Simulation summary

formula & space group & system & experimental value & theory & remark & result \\
\hline
CdZn$_{2}$O$_{3}$ & No. 156 & iron replacing zinc (site 3 of 4), on 1 of 12 sublattice sites & - & HSEsol & doubtful: the moment doesn't fit the electron count, so bands are partly filled on this k-mesh & computed largest energy gap near the Fermi level 1.021 eV; computed energy separation between the highest filled and lowest empty states 0.000 eV; net spin magnetisation per cell 4.996 μ_B; maximum local spin moment 4.120 μ_B \\
cubic SrTiO$_{3}$ & - & gallium replacing titanium, on 1 of 8 sublattice sites & undoped SrTiO3 (Pm-3m): band gap = 3.2 eV (bulk) & PBE & - & computed largest energy gap near the Fermi level 1.841 eV; computed energy separation between the highest filled and lowest empty states 0.000 eV \\
LaLuTa$_{2}$O$_{8}$ & No. 5 & neutral native tantalum interstitial, calculated in a cell of 24 atoms & - & HSE06@PBE & - & computed largest energy gap near the Fermi level 3.516 eV; computed energy separation between the highest filled and lowest empty states 0.948 eV; net spin magnetisation per cell 1 μ_B; maximum local spin moment 0.333 μ_B \\
SiO$_{2}$ & No. 4 & neutral vacant oxygen site (site 1 of 4), calculated in a cell of 36 atoms & undoped SiO2 (phase not stated): band gap = 9.0 eV (indirect) & HSE06 & - & computed largest energy gap near the Fermi level 6.863 eV; computed energy separation between the highest filled and lowest empty states 6.863 eV \\
PbSO$_{3}$ & No. 11 & - & - & PBE0@PBE & - & computed largest energy gap near the Fermi level 5.096 eV; computed energy separation between the highest filled and lowest empty states 5.096 eV \\
RbKAl$_{2}$F$_{8}$ & No. 65 & - & - & PBE0@PBE & - & computed largest energy gap near the Fermi level 10.20 eV; computed energy separation between the highest filled and lowest empty states 10.20 eV \\
SrMg$_{2}$Sb$_{2}$ & No. 164 & aluminum replacing magnesium, on 1 of 12 sublattice sites & - & r²SCAN0 & - & computed largest energy gap near the Fermi level 1.504 eV; computed energy separation between the highest filled and lowest empty states 0.351 eV; net spin magnetisation per cell 0.999 μ_B; maximum local spin moment 0.082 μ_B \\
GaBP$_{2}$ & No. 160 & +1.6% biaxial epitaxial strain on (0001), i.e. {111} referred to the cubic parent cell & - & vdW-DF-cx & doubtful: the k-points may have missed a band edge, or a crossing of bands & computed largest energy gap near the Fermi level 0.768 eV; computed energy separation between the highest filled and lowest empty states 0.768 eV \\
In$_{3}$Al$_{4}$P$_{4}$As$_{3}$ & No. 8 & - & - & PBE & - & computed largest energy gap near the Fermi level 0.794 eV; computed energy separation between the highest filled and lowest empty states 0.794 eV \\
wurtzite CdTe & No. 186 & neutral native tellurium interstitial, calculated in a cell of 36 atoms & CdTe (wurtzite, P63mc): band gap = 1.53 eV (nanostructure, micro-photoluminescence) & HSE06@PBE & - & computed largest energy gap near the Fermi level 1.122 eV; computed energy separation between the highest filled and lowest empty states 1.122 eV \\
Ca$_{2}$MgCdN$_{2}$I$_{2}$ & No. 35 & - & - & HSE06@PBE & - & computed largest energy gap near the Fermi level 1.706 eV; computed energy separation between the highest filled and lowest empty states 1.706 eV \\
Al$_{7}$Te$_{10}$ & No. 155 & zinc replacing aluminum (site 3 of 3), on 1 of 14 sublattice sites & - & PBE+D3(BJ) & - & computed largest energy gap near the Fermi level 1.531 eV; computed energy separation between the highest filled and lowest empty states 0.000 eV \\
GaAs & - & neutral vacant arsenic site, calculated in a cell of 32 atoms & undoped GaAs (F-43m): band gap = 1.4 eV (300 K) & PBEsol & - & computed largest energy gap near the Fermi level 0.419 eV; computed energy separation between the highest filled and lowest empty states 0.000 eV \\
MgZnO2 & Pmc21 & neutral O vacancy (site 2 of 2), 32-atom cell & MgZnO2 (alloy, P63mc): band gap = 4.5 eV (film) & HSEsol & - & computed largest energy gap near the Fermi level 3.213 eV; computed energy separation between the highest filled and lowest empty states 3.213 eV \\
InGa$_{3}$AlBP$_{6}$ & No. 1 & arsenic replacing phosphorus (site 5 of 6), on 1 of 24 sublattice sites & - & HSE06@PBE & - & computed largest energy gap near the Fermi level 1.871 eV; computed energy separation between the highest filled and lowest empty states 1.871 eV \\
MgZn$_{2}$S$_{3}$ & No. 156 & neutral vacant sulfur site (next to 4 Zn), +1% biaxial strain in the (0001) plane (cubic {111}), 24-atom supercell & - & HSE06@PBE & - & computed largest energy gap near the Fermi level 2.265 eV; computed energy separation between the highest filled and lowest empty states 2.265 eV \\
W4MoS5Se5 & Cm & - & - & PBE0@PBE & doubtful: the step to a band edge, which was taken from another method's bands, may not hold here & computed largest energy gap near the Fermi level 2.003 eV; computed energy separation between the highest filled and lowest empty states 2.003 eV \\
Cd$_{4}$Zn$_{4}$SbSe$_{5}$Te$_{2}$ & No. 1 & pair in the close arrangement & - & HSE06+D3(BJ) & - & computed largest energy gap near the Fermi level 1.545 eV; computed energy separation between the highest filled and lowest empty states 1.545 eV \\
AsSbSe3 & Pnma & Mg substituting for Sb, 1 in 8 & - & LDA & - & computed largest energy gap near the Fermi level 0.223 eV; computed energy separation between the highest filled and lowest empty states 0.000 eV \\
ordered Ge$_{1.5}$Si$_{1.5}$N$_{4}$ & No. 174 & antimony replacing germanium, Sb doping level: 11.1% & - & HSE06 & - & computed largest energy gap near the Fermi level 2.402 eV; computed energy separation between the highest filled and lowest empty states 1.039 eV; net spin magnetisation per cell 1 μ_B; maximum local spin moment 0.199 μ_B \\
Cd3 S1 Se1 Te1 & P3m1, #156 & - & - & HSE06 & - & computed largest energy gap near the Fermi level 0.817 eV; computed energy separation between the highest filled and lowest empty states 0.817 eV \\
2H-WSe$_{2}$ & - & +1% biaxial strain in the (0001) plane & unstrained WSe2 (P63/mmc): band gap = 1.2 eV (indirect) & optB88-vdW & - & computed largest energy gap near the Fermi level 0.857 eV; computed energy separation between the highest filled and lowest empty states 0.857 eV \\
SnGe$_{2}$Si$_{3}$N$_{8}$ & No. 5 & neutral vacant silicon site (site 2 of 2), calculated in a cell of 28 atoms & - & PBE & - & computed largest energy gap near the Fermi level 1.211 eV; computed energy separation between the highest filled and lowest empty states 0.000 eV \\
Li$_{2}$In$_{2}$SeS$_{3}$ & No. 5 & phosphorus replacing sulfur (site 2 of 2), P doping level: 8.33% & - & PBEsol & - & computed largest energy gap near the Fermi level 1.190 eV; computed energy separation between the highest filled and lowest empty states 0.122 eV \\
InGa$_{2}$AlO$_{6}$ & No. 8 & neutral vacant oxygen site (next to 1 Al, 2 Ga and 1 In), calculated in a cell of 30 atoms & - & HSE06@PBE & - & computed largest energy gap near the Fermi level 2.818 eV; computed energy separation between the highest filled and lowest empty states 2.818 eV \\
willemite-II Si$_{3}$N$_{4}$ & No. 220 & cerium replacing silicon, on 1 of 24 sublattice sites & undoped Si3N4 (amorphous): band gap = 5.0 eV (stoichiometric) & r²SCAN+D3(BJ) & - & computed largest energy gap near the Fermi level 1.789 eV; computed energy separation between the highest filled and lowest empty states 1.789 eV \\
HgP$_{4}$ & No. 14 & neutral vacant phosphorus site (next to 2 P), calculated in a cell of 40 atoms & - & LDA & - & computed largest energy gap near the Fermi level 0.222 eV; computed energy separation between the highest filled and lowest empty states 0.000 eV \\
GeCr$_{2}$SiTe$_{6}$ & No. 146 & - & - & SCAN & - & computed largest energy gap near the Fermi level 0.510 eV; computed energy separation between the highest filled and lowest empty states 0.510 eV \\
KBa2AsBr2 & Amm2 & Ca substituting for Ba, 1 in 8 & - & r²SCAN+D3(BJ) & - & computed largest energy gap near the Fermi level 1.385 eV; computed energy separation between the highest filled and lowest empty states 1.385 eV \\
rutile (TiO$_{2}$) & - & tantalum replacing titanium, biaxial ε$_{∥}$ = -1% on (001), 6.25% Ta & undoped TiO2 (rutile, P42/mnm): band gap = 3.0 eV (direct) & PBEsol & - & computed largest energy gap near the Fermi level 1.946 eV; computed energy separation between the highest filled and lowest empty states 0.000 eV \\
Na$_{6}$Cl$_{5}$I & No. 65 & neutral vacant sodium site (site 1 of 4), calculated in a cell of 24 atoms & - & SCAN & - & computed largest energy gap near the Fermi level 4.993 eV; computed energy separation between the highest filled and lowest empty states 0.000 eV \\
MgO & - & neutral vacant oxygen site, calculated in a cell of 32 atoms & undoped MgO (rock salt, Fm-3m): band gap = 7.83 eV & HSE06@PBE & - & computed largest energy gap near the Fermi level 4.188 eV; computed energy separation between the highest filled and lowest empty states 4.188 eV \\